First-principles data

Ta (Im-3m), (110) surface, 18.5 Å film by GGA-PBEsol -> work function Φ 4.84 eV; vs experimental value: work function 4.8 eV (single crystal, (110) face, linear temperature fit extrapolated to 0 K, thermionic emission)
PdNi (P6̄m2, hexagonal), (112̄0) slab, 6.6 Å thick film by r²SCAN -> work function Φ 4.47 eV
LiIr (P6̄m2, hexagonal), (112̄0) slab, 4.0 Å thick film by DFT-LDA -> work function Φ 3.59 eV
Sr₂Pt₂Cd (Immm, orthorhombic), (100) slab, 9.1 Å thick film by GGA-PBE -> work function Φ 2.85 eV
C, isolated sheet by PW91 -> work function Φ 4.26 eV
ordered GeS₀.₅Se₁.₅, neutral point defect v_Se (site 1 of 3) in a sheet, supercell of 36 atoms by PBE+D3(BJ) (remark: doubtful) -> work function Φ 5.40 eV
La3Mg (Pm-3m), (111) surface, 14.5 Å film by optB88-vdW -> work function Φ 2.51 eV
rhombohedral Sb, (0001) slab, 14.7 Å thick film by GGA-PBE -> work function Φ 4.19 eV; vs experimental value: Sb (R-3m): work function 4.55 eV (polycrystal, preferred literature value)
TiTaSi₄ (P2₁/m, monoclinic), (010) slab, 3.6 Å thick film by GGA-PBE -> work function Φ 4.38 eV
ordered Hf₀.₅Zr₀.₅N (P6̄m2, hexagonal), (112̄0) slab, 7.9 Å thick film by GGA-PBEsol -> work function Φ 3.87 eV
InCu₃O₂ (R3̄m, rhombohedral), (0001) slab, 9.7 Å thick film by PBEsol+D3(BJ) -> work function Φ 4.57 eV
MnCoAs (P4/nmm, tetragonal), (100) slab, 3.6 Å thick film by GGA-PBEsol -> work function Φ 4.56 eV
Ti, (0001)-oriented film, approximately 12 Å thick, with Al on the outermost Ti sites by vdW-DF-cx -> work function Φ 4.60 eV
Ag, (0001)-oriented film, slab thickness of about 7 Å by GGA-PBE -> work function Φ 4.61 eV
ordered Ta₀.₄Nb₀.₆N (Amm2, orthorhombic), (010) slab, 14.8 Å thick film by WC -> work function Φ 4.21 eV
MnVO₄ (Pmn2₁, orthorhombic), (100) slab, 7.2 Å thick film by WC -> work function Φ 5.52 eV
TiNiAl₂ (I4/mmm, tetragonal), (100) slab, 6.5 Å thick film by GGA-PBE -> work function Φ 4.20 eV
PdNiSi₂ (Pmn2₁, orthorhombic), (010) slab, 10.7 Å thick film by AM05 -> work function Φ 4.60 eV
Zr6CN5 (Cmmm), (010) surface, 20.6 Å film by GGA-PBE -> work function Φ 2.03 eV
LaTiGe2 (Cmcm), (001) surface, 6.2 Å film by DFT-LDA -> work function Φ 3.57 eV
YPdGe (F4̄3m, cubic), (110) slab, 11.4 Å thick film by GGA-PBE -> work function Φ 3.45 eV
ordered Zr₀.₅Ti₀.₅Si, (100)-oriented film, ~8 Å thick, indexed on the ordered crystal's axes, outermost Ti replaced by Ta by HSE (remark: doubtful: this k-mesh is coarse for a metal) -> work function Φ 3.75 eV
hcp Pd (P63/mmc), (0001) surface, 18.5 Å film by GGA-PBEsol -> work function Φ 5.44 eV; vs experimental value: Pd (fcc, Fm-3m): work function 5.12 eV
GeBiSbSe₄ (R3m, rhombohedral), isolated sheet, 2 ML by r2SCAN+rVV10 (remark: doubtful) -> work function Φ 5.92 eV
trigonal Te (P3₂21, trigonal), (101̄1) slab, 8.4 Å thick film by PBEsol+SOC (remark: doubtful) -> work function Φ 4.59 eV; vs experimental value: Te (trigonal, P3121): work function 4.69 eV (ceramic, ultraviolet photoelectron spectroscopy)
Ti₂PBr (P6̄m2, hexagonal), (112̄0) slab, 6.7 Å thick film by GGA-PBE -> work function Φ 3.75 eV
NiSi (Pmmn, orthorhombic), (010) slab, 11.4 Å thick film by r²SCAN -> work function Φ 5.00 eV; vs experimental value: NiSi (Pnma): work function 4.7 eV
CaB6 (Pm-3m), (110) surface, 11.7 Å film by rSCAN -> work function Φ 5.24 eV; vs experimental value: CaB6 (Pm-3m): work function 2.9 eV (effective Richardson value, thermionic emission)
Pt2SeTe3 (Cm), (010) surface, 6.0 Å film by r²SCAN -> work function Φ 5.08 eV
ordered Sc₀.₈Al₀.₂N (C2/m, monoclinic), (100) slab, 9.1 Å thick film by GGA-PBE -> work function Φ 3.37 eV
CaNiZnP₂ (I4̄m2, tetragonal), (100) slab, 3.9 Å thick film by GGA-PBEsol -> work function Φ 4.42 eV
YB₆ (Pm3̄m, cubic), (111) slab, 9.5 Å thick film by r²SCAN -> work function Φ 4.33 eV; vs experimental value: YB6 (Pm-3m): work function 2.2 eV (apparent (Richardson) work function, thermionic emission)